Calculated properties

Calculations on FeHgLa2O6 (R3, no. 146) (ordering with R3 symmetry, 43% of pairs unlike) with GGA-PBEsol (remark: doubtful) yield a net spin moment of 0.20 μB per atom.

With r²SCAN, we obtain for AuS2Sr (R-3m, no. 166) an electronic DOS in a window of about ±0.2 eV centered on the Fermi energy of 1.310 states/eV per atom, a mean carrier speed at the Fermi energy of 1.665 10⁵ m/s, a single-crystal elastic constant C11 of 32.28 GPa, a single-crystal elastic constant C12 of 22.16 GPa, a single-crystal elastic constant C13 of 34.23 GPa and a single-crystal elastic constant C33 of 64.41 GPa.

With HSE06, we obtain for Bi2In2La2O (I4/mmm, no. 139) a compression modulus of 39 GPa.

Calculations on HfMgPtZn (P42/mmc, no. 131) (+3.6% biaxial strain parallel to (001), zero out-of-plane strain) with HSE06 yield a calculated energy gap of 0.00 eV.

Calculations on disodium cyanamide (C2/m, no. 12) with HSE06 yield a calculated energy gap of 4.28 eV.

With GFN1-xTB (tight binding), we obtain for S4Se4TiW3 (P3m1, no. 156) (remark: doubtful: so small a gap may close between the k-points) a calculated energy gap of 0.06 eV.

With rVV10, we obtain for C26H12Br4GaS14 (P21/m, no. 11) (+1.6% (001) biaxial strain) an electronic DOS in a window of about ±0.4 eV centered on the Fermi energy of 0.060 states/eV per atom, an E(ε) − E(0) of 0.500 meV/atom and an average of the two in-plane principal stresses (tension taken as positive) of 0.266 GPa.

With AM05, we obtain for Ge2HgS2Te (P-3m1, no. 164) (pressurized to 3 GPa) an electronic DOS in a window of about ±0.2 eV centered on the Fermi energy of 0.109 states/eV per atom.

Calculations on Br6FeNaRb2 (Fm-3m, no. 225) with mBEEF (remark: not the ground state; doubtful) yield a directionally averaged hole effective mass (harmonic mean) of 1.387 m_e.

With r²SCAN, we obtain for Co5Ir (C2/m, no. 12) a calculated energy gap of 0.00 eV.

Calculations on H-type lanthanum disilicate (ε_[010] = +1.6%, uniaxial) with GGA-PBEsol yield an E(ε) − E(0) of 1.420 meV/atom and a uniaxial stress σ (positive in tension) of 2.171 GPa.

Calculations on Ag3Au2Sc2 (C2/m, no. 12) (fixed Sc2Au2Zn3 cell) with r²SCAN yield an electronic DOS in a window of about ±0.2 eV centered on the Fermi energy of 0.660 states/eV per atom.

Calculations on MoS2Se2Te2W2 (P3m1, no. 156) (+3% biaxial strain parallel to (0001), zero out-of-plane strain) with rev-vdW-DF2 yield an E(ε) − E(0) of 24.35 meV/atom and an average of the two in-plane principal stresses (tension taken as positive) of 5.689 GPa.

Calculations on MgCd3SeTe3 (P3m1) (-3.6% biaxial strain in the (0001) plane, other dimensions held) with PET-OMat-S (machine-learned potential) yield an E(ε) − E(0) of 25.32 meV/atom and an average of the two in-plane principal stresses (tension taken as positive) of -3.550 GPa.

Calculations on Cr2AgS4 (Fd-3m) (spins tetrahedral) with HSE06 yield a net spin moment of 0.00 μB per atom.

With HSE06, we obtain for ordered CaS0.8Se0.2 (C2/m, no. 12) (+1.5% shear, axes [001] and [010]) a ⟨d_NN⟩ of 2.838 Å, a smallest first-neighbour distance of selenium of 2.908 Å and a largest Se–ligand distance in the first coordination shell of 2.942 Å.

In the lab, Rb2O (Fm-3m) at ambient pressure shows a volume of 25.52 Å³/atom (diffraction). Calculations on antifluorite rubidium oxide (pressurized to 1.5 GPa) with SCAN yield a volume per atom of 24.3 A^3/atom.

Calculations on OSc4 (Cmce, no. 64) with MACE-MPA-0 (machine-learned potential) (remark: without LO-TO splitting) yield a highest Γ-point phonon frequency of 382 cm^-1.

Calculations on Al3As7B2In2 (R3m, no. 160) (-3% (0001) biaxial strain) with PET-OMat-S (machine-learned potential) yield a volume per atom of 21.5 A^3/atom.

Calculations on Al3Ge2La2LuNi (Amm2, no. 38) (ε_[010] = +3%, uniaxial) with r²SCAN yield a volume per atom of 21.2 A^3/atom.

Calculations on BaNb4O6 (P4/mmm, no. 123) with HSE06 yield an electronic DOS in a window of about ±0.4 eV centered on the Fermi energy of 0.153 states/eV per atom.

With PET-OMat-S (machine-learned potential), we obtain for Au3Pd4Ta (I4/mmm, no. 139) a volume per atom of 16.5 A^3/atom.

With LDA, we obtain for ZrPtNi3Pd (Cm) (Cm order with 42% unlike pairs) (remark: doubtful: it includes the strain energy of another functional's geometry) a heat of formation of -0.50 eV/atom.

With GGA-PBEsol, we obtain for Mg3O6Sc2 (R3m, no. 160) a volume per atom of 12.1 A^3/atom.